## Al2PAs (Pm, no. 6)
PBE0@PBE results
computed widest band gap in the vicinity of the Fermi level: 2.679 eV
computed energy gap between occupied and unoccupied states: 2.679 eV

## In2GaN3 (P3m1), Sn substituting for In (site 4 of 4), 1 in 12
PBE results
remark: doubtful: it includes the strain energy of another functional's geometry
substitution energy: 0.48 eV

## Li2TaNbO6 (R3)
HSE06@PBE results
computed widest band gap in the vicinity of the Fermi level: 5.464 eV
computed energy gap between occupied and unoccupied states: 5.464 eV

## (110) D03 Fe3Al surface, 4.0 Å film
LDA results
average DOS within approximately ±0.2 eV of the Fermi level: 0.890 states/eV per atom
spin polarization near EF: -13.48 %
maximum local spin moment: 2.292 μB

## (110) NiMg surface (Pm-3m, no. 221), 12.8 Å film
LDA results
average DOS within approximately ±0.2 eV of the Fermi level: 0.530 states/eV per atom

## (11-20) LiBC surface (P63/mmc, no. 194), 4.1 Å film
r2SCAN results
remark: doubtful: it includes the strain energy of another functional's geometry
surface energy γ: 3.07 J m⁻²

## EuO (Fm-3m, no. 225)
MACE-MPA-0 (machine-learned potential) results
average volume per atom: 16.4 Å3/atom
expt.: volume = 17.01 Å³/atom (diffraction)

## (110) TiTaSi4 surface (F222, no. 22), 8.3 Å film
PBE results
average DOS within approximately ±0.2 eV of the Fermi level: 0.529 states/eV per atom

## (11-20) GaAl3PAs3 surface (R3m, no. 160), 10.0 Å film
r2SCAN results
remark: doubtful: it includes the strain energy of another functional's geometry
surface energy γ: 0.85 J m⁻²

## Ni
LDA results
average DOS within approximately ±0.4 eV of the Fermi level: 1.571 states/eV per atom
spin polarization near EF: -57.53 %
maximum local spin moment: 0.597 μB
expt.: ordered moment = 0.6 μB (fcc, for Ni, 0 K, neutron diffraction)

## Ga4Al4N4As3P (R3m)
MACE-MPA-0 (machine-learned potential) results
formation energy from the elements: -0.36 eV per atom

## Cd5SeTe4 (R3m), (010) surface, 9.1 Å film
r2SCAN results
remark: doubtful: it includes the strain energy of another functional's geometry
surface energy γ: 0.25 J m⁻²

## layered perovskite Sr2VO4
r2SCAN+rVV10 results
average DOS within approximately ±0.4 eV of the Fermi level: 0.266 states/eV per atom
spin polarization near EF: 94.72 %
maximum local spin moment: 0.793 μB

## TaRu2Al (P4/mmm, no. 123)
PBE results
average DOS within approximately ±0.2 eV of the Fermi level: 0.227 states/eV per atom
average Fermi velocity: 4.868 10⁵ m/s

## MgZn5O6 (P-3m1, no. 164), Al incorporated on the Zn sublattice (Al_Zn) (site 3 of 3), 20% Al
r2SCAN results
computed energy gap between occupied and unoccupied states: 0.000 eV

## (110) AgCdSb surface (F-43m, no. 216), 6.9 Å film
MACE-MPA-0 (machine-learned potential) results
surface energy γ: 0.46 J m⁻²